Simulation summary

r2SCAN gives Fe substituting for Ni (site 5 of 5) in Pt3Ni5Si8 (Pm) (1 in 10) (remark: doubtful: it includes the strain energy of another functional's geometry) a substitution energy E_sub of 0.30 eV.

HSE06@PBE gives a sheet of Ga2TeSe (P3m1) (1 layer) (remark: doubtful) an ionization potential (IP) of 5.80 eV.

RPBE predicts that NbMo (Pm-3m) (remark: doubtful: it includes the strain energy of another functional's geometry) has a formation energy from the elements of -0.12 eV/atom.

PBE+D3(BJ) gives titanium tribromide (R-3) an a of 6.294 Å, a unit cell dimension c of 18.55 Å, a ρ of 4.504 g/cc, a mean distance to the closest neighbouring atom of 2.568 Å and an average layer-to-layer distance of 6.182 Å. In the lab, TiBr3 (R-3) shows a = 6.459 Å (BiI3 type) and a density of 4.24 g/cm³ (rhombohedral, X-ray diffraction).

LDA predicts that a neutral vacant antimony site (site 2 of 2) in TiMnPd2Sb2 (R3m) (24 atoms/cell) has a mean outward NN displacement Δr around the defect of -0.016 Å and a maximum displacement of a host atom from its unrelaxed position of 0.065 Å.

r2SCAN predicts that a neutral vacant molybdenum site in MoNbS4 (P-6m2) (pure-element reservoirs, 24-atom supercell) (remark: doubtful: it includes the strain energy of another functional's geometry) has a formation energy of 6.98 eV.

PBEsol+D3 gives a neutral vacant phosphorus site (next to 3 Al and 1 Ga) in Ga2AlP3 (P3m1) (24 atoms/cell) (remark: doubtful: the moment doesn't fit the electron count, so bands are partly filled on this k-mesh) a net spin magnetisation per cell of 0.776 μB and a largest on-site spin moment of 0.043 μB.

LDA predicts that a (100)-oriented Pb4SnS5 surface (I4/mmm) (film thickness 8.5 Å) has an EA of 3.69 eV.

PBEsol gives CaLaCd2 (Fm-3m) a V/N of 27.8 Å3/atom.

PBE gives a (110)-oriented rhodium metal surface (film thickness 10.7 Å) (remark: doubtful: it includes the strain energy of another functional's geometry) a specific surface energy of 2.51 J/m2.

r2SCAN+D3(BJ) predicts that Cd substituting for In (site 4 of 8) in In8Se7S (Pm) (6.25% Cd) has an a of 6.974 Å, a length of lattice vector b of 4.027 Å, a unit cell dimension c of 16.60 Å, a mean dopant–neighbour distance over the 4 closest atoms of 2.669 Å and a relative change in volume per atom of -0.538 %.

PET-MAD-S 1.6 (machine-learned potential) predicts that the (010) surface of Ru2SnSeS2 (Pc) (18.1 Å film) has a specific surface energy of 1.02 J/m2.

LDA gives a neutral Ge vacancy in rutile GeO2 (P42/mnm) (24-atom cell) (remark: doubtful: the moment doesn't fit the electron count, so bands are partly filled on this k-mesh) a net spin magnetisation per cell of 3.656 μB and a largest on-site spin moment of 0.355 μB.

PBE predicts that the (10-10) surface of wurtzite CdTe (P63mc) (7.9 Å film) has an ionization potential (IP) of 5.18 eV. Measurements on CdTe (F-43m) find an ionisation energy of 5.9 eV (photoemission threshold).

PET-OMat-S (machine-learned potential) gives a (100)-oriented Hg5Se2Te3 surface (Imm2) (film thickness 9.2 Å) a specific surface energy of 0.09 J/m2.

HSEsol gives a (11-20)-oriented Y3AlN4 surface (R-3m) (film thickness 6.7 Å) an ionization potential (IP) of 3.48 eV.

LDA gives a (110)-oriented chalcopyrite copper gallium diselenide surface (film thickness 4.0 Å) an EA of 3.81 eV. Experimentally, CuGaSe2 (I-42d) has an electron affinity of 4 eV.

PBEsol predicts that a neutral Al-on-Fe antisite (next to 4 Al and 4 Fe) in Fe3Al (Fm-3m) (32-atom cell) has an electronic density of states near the Fermi level (within about 0.4 eV) of 0.949 states/eV per atom, a DOS spin polarization near EF of -20.85 %, a net spin magnetisation per cell of 43.31 μB and a largest on-site spin moment of 2.356 μB.

PBEsol gives LaRu3Si2 (P6/mmm) an a of 5.625 Å, a unit cell dimension c of 3.575 Å, a ρ of 8.446 g/cc, a mean distance to the closest neighbouring atom of 2.554 Å and an average distance between La and its 20 nearest neighbours of 3.331 Å. In experiments on it, a = 5.676, c = 3.558 Å (powder XRD at room temperature).

PBE+D3(BJ) gives Bi substituting for Mo in WMoS4 (P-3m1) (1 in 8) (remark: doubtful) a net spin magnetisation per cell of 0.962 μB.

PBE gives a (110)-oriented Na4H3F surface (P4/mmm) (film thickness 4.8 Å) a calculated E_gap of 3.28 eV.

WC gives a thin (001)-oriented layer of copper (roughly 14 angstroms thick) an electron work function of 4.65 eV.

LDA gives B2 nickel monoaluminide an a of 2.838 Å. In experiments on it, a = 2.88 Å (B2, kappa-iii precipitate in cast nickel-aluminium bronze).

PET-MAD-S 1.6 (machine-learned potential) gives In3GaSb4 (P-43m) a G_VRH of 21.94 GPa, a Young's modulus E in the Hill approximation of 56.39 GPa, a max. Γ phonon freq. (computed cell) of 192.5 cm⁻¹, an E_mix (ref. InSb and GaSb, both F-43m) of 14.09 meV atom⁻¹, a ν_VRH of 0.285 and a hardness (Vickers, empirical estimate) of 3.314 GPa.